First-principles data

Y3Co6Sn5 (space group Immm) / PBE / largest atom-resolved magnetic moment 1.44 μB / Js 0.00 T / spin polarization ratio at the Fermi energy (absolute value) 0.0 % / FM stabilisation energy against the most favourable competing order -14 meV per magnetic atom
EuIn2 (space group P63/mmc) / r2SCAN / largest atom-resolved magnetic moment 6.90 μB / Js 0.97 T / spin polarization ratio at the Fermi energy (absolute value) 58 % / FM stabilisation energy against the most favourable competing order 5 meV per magnetic atom
Y2Co3Al (space group P6_3/mmc) / r2SCAN / largest atom-resolved magnetic moment 1.73 μB / Js 0.46 T / spin polarization ratio at the Fermi energy (absolute value) 56 % / FM stabilisation energy against the most favourable competing order 5 meV per magnetic atom
NiCo2FeSe8 (space group P-1) / r2SCAN+rVV10 / largest atom-resolved magnetic moment 1.29 μB / Js 0.23 T / spin polarization ratio at the Fermi energy (absolute value) 98 % / FM stabilisation energy against the most favourable competing order 32 meV per magnetic atom
SrEuSiO4 (space group P-3m1) / r2SCAN+rVV10 (remark: the magnetic order is undecided) / largest atom-resolved magnetic moment 6.62 μB / Js 0.80 T / FM stabilisation energy against the most favourable competing order 0.0 meV per magnetic atom
Li4Mn2P3 (space group Imm2) / r2SCAN (remark: the magnetic order is undecided) / largest atom-resolved magnetic moment 3.84 μB / Js 0.00 T / spin polarization ratio at the Fermi energy (absolute value) 0.0 % / FM stabilisation energy against the most favourable competing order -1 meV per magnetic atom
VWO4 (space group Cmmm) / r2SCAN+U / largest atom-resolved magnetic moment 1.55 μB / Js 0.53 T / FM stabilisation energy against the most favourable competing order 5 meV per magnetic atom
GdTi2Ni3Sn3 (space group P3m1) / r2SCAN / largest atom-resolved magnetic moment 7.05 μB / Js 0.00 T / spin polarization ratio at the Fermi energy (absolute value) 0.0 % / FM stabilisation energy against the most favourable competing order -5 meV per magnetic atom
Eu2BN2I (space group C2/m) / r2SCAN / largest atom-resolved magnetic moment 6.68 μB / Js 1.15 T / FM stabilisation energy against the most favourable competing order 4 meV per magnetic atom
lithium iron(III) oxide (space group Pbcn) / r2SCAN+U / largest atom-resolved magnetic moment 3.93 μB / Js 0.00 T / FM stabilisation energy against the most favourable competing order -220 meV per magnetic atom; vs experimental value: LiFeO2 (tetragonal, I41/amd): ordered moment = 4.5 μB (for Fe, 77 K)
BeAl2VO6 (space group Pna21) / r2SCAN+U (remark: the magnetic order is undecided) / largest atom-resolved magnetic moment 0.80 μB / Js 0.00 T
CaO6 (space group C2/m) / r2SCAN / largest atom-resolved magnetic moment 0.29 μB / Js 0.00 T / FM stabilisation energy against the most favourable competing order -6.7 meV per magnetic atom
Rb2NiF5 (space group P4/mmm) / r2SCAN+U / largest atom-resolved magnetic moment 0.91 μB / Js 0.00 T / FM stabilisation energy against the most favourable competing order -73 meV per magnetic atom
FeAl (space group Pm-3m) / PBE / largest atom-resolved magnetic moment 0.73 μB / Js 0.34 T / spin polarization ratio at the Fermi energy (absolute value) 76 % / FM stabilisation energy against the most favourable competing order 2 meV per magnetic atom; vs experimental value: ordered moment = 0 μB (for Fe)
Cu2ScO4 (space group I4_1/a) / r2SCAN / largest atom-resolved magnetic moment 0.57 μB
Tl2NiMnCl6 (space group P4/mmm) / r2SCAN+U / largest atom-resolved magnetic moment 4.41 μB / Js 0.00 T / FM stabilisation energy against the most favourable competing order -89 meV per magnetic atom
Eu(OH)2Cl (space group P2_1/m) / r2SCAN+rVV10 (remark: the magnetic order is undecided) / largest atom-resolved magnetic moment 5.98 μB / Js 0.00 T / FM stabilisation energy against the most favourable competing order 0.0 meV per magnetic atom
GdZnI5 (space group C2/c) / r2SCAN (remark: the magnetic order is undecided) / largest atom-resolved magnetic moment 7.01 μB / Js 0.00 T / FM stabilisation energy against the most favourable competing order 0.0 meV per magnetic atom
Tl4Cu3F12 (space group R-3) / r2SCAN / largest atom-resolved magnetic moment 0.72 μB / Js 0.00 T / FM stabilisation energy against the most favourable competing order -9 meV per magnetic atom
HfTaCo4 (space group F-43m) / r2SCAN / largest atom-resolved magnetic moment 1.40 μB / Js 0.71 T / spin polarization ratio at the Fermi energy (absolute value) 43 %
ReCl2 (space group R-3m) / r2SCAN / largest atom-resolved magnetic moment 0.69 μB / Js 0.22 T / spin polarization ratio at the Fermi energy (absolute value) 100 % / FM stabilisation energy against the most favourable competing order 16 meV per magnetic atom
Mn4Bi2N (space group I41/amd) / r2SCAN / largest atom-resolved magnetic moment 3.49 μB / Js 0.00 T / spin polarization ratio at the Fermi energy (absolute value) 0.0 % / FM stabilisation energy against the most favourable competing order -168 meV per magnetic atom
VPO4·H2O (space group C2/c) / r2SCAN+U / largest atom-resolved magnetic moment 1.53 μB / Js 0.27 T / FM stabilisation energy against the most favourable competing order 1 meV per magnetic atom
MnNiBe (space group I4mm) / r2SCAN / largest atom-resolved magnetic moment 3.52 μB / Js 0.00 T / spin polarization ratio at the Fermi energy (absolute value) 0.0 % / FM stabilisation energy against the most favourable competing order -28 meV per magnetic atom